First-principles data

[DFT (LDA)] PdNi3Si4 in Pm, (001) biaxial strain, ε = +3%: maximum first-shell bond length around silicon = 2.846 Å, out-of-plane strain ε_⊥ for the (001) orientation = -3.193 %
[DFT-PBEsol] IrAu in Pm-3m: ΔE_f = 0.65 eV per atom
[DFT-PBEsol] TaNO in C2/m, uniaxial strain ε = +2.25% along [010]: V/N = 13.6 Å³/atom [measured: unstrained TaNO (C2/m): volume = 13.51 Å³/atom (diffraction)]
[DFT-PBE] Hf2SSe3, ultrathin sheet: ΔE_f = -1.40 eV per atom
[DFT-PBEsol] PtSn3P2 in P1, -0.8% biaxial strain in the (001) plane: V/N = 22.4 Å³/atom
[DFT-PBE] MgSO4 in Cmcm: calculated min. direct gap = 5.524 eV
[r2SCAN+D3(BJ)] HgZnAsI in P3m1, cell parameters taken from CdZnAsI (remark: doubtful: the gap is so narrow that the bands may be crossed or inverted): calculated energy band gap = 0.14 eV
[DFT-PBE] WMoTe4, ultrathin sheet: ionization energy = 4.78 eV
[vdW-DF-cx] alpha-lead(II) oxide: reciprocal of the direction-averaged inverse hole effective mass = 2.968 mₑ
[GLLB-SC] W3S5Se, sheet, +2.25% uniaxial strain along a shortest lattice vector, other dimensions held: reciprocal of the direction-averaged inverse hole effective mass = 1.757 mₑ
[DFT-PBEsol] LuAl3O6 in R3: θ_D from the mean sound velocity = 655.8 K
[PET-OMat-S (machine-learned potential)] In4AlNP4 in R3m: lowest zone-centre optic mode frequency (negative when imaginary) = -84.27 cm-1
[HSE06@PBE] Ga3AlP4 in Cm, (001)-plane biaxial strain: +3%, cell clamped out of plane: calculated min. direct gap = 1.845 eV
[GW (G₀W₀@PBEsol)] ScGaN2 in P3m1, at p = 3 GPa: calculated energy band gap = 3.00 eV
[DFT-PBE] Fe2PtNi in I4/mmm: ΔE_f = -0.17 eV per atom
[MACE-MPA-0 (machine-learned potential)] TiMoN2 in P-3m1: V/N = 9.9 Å³/atom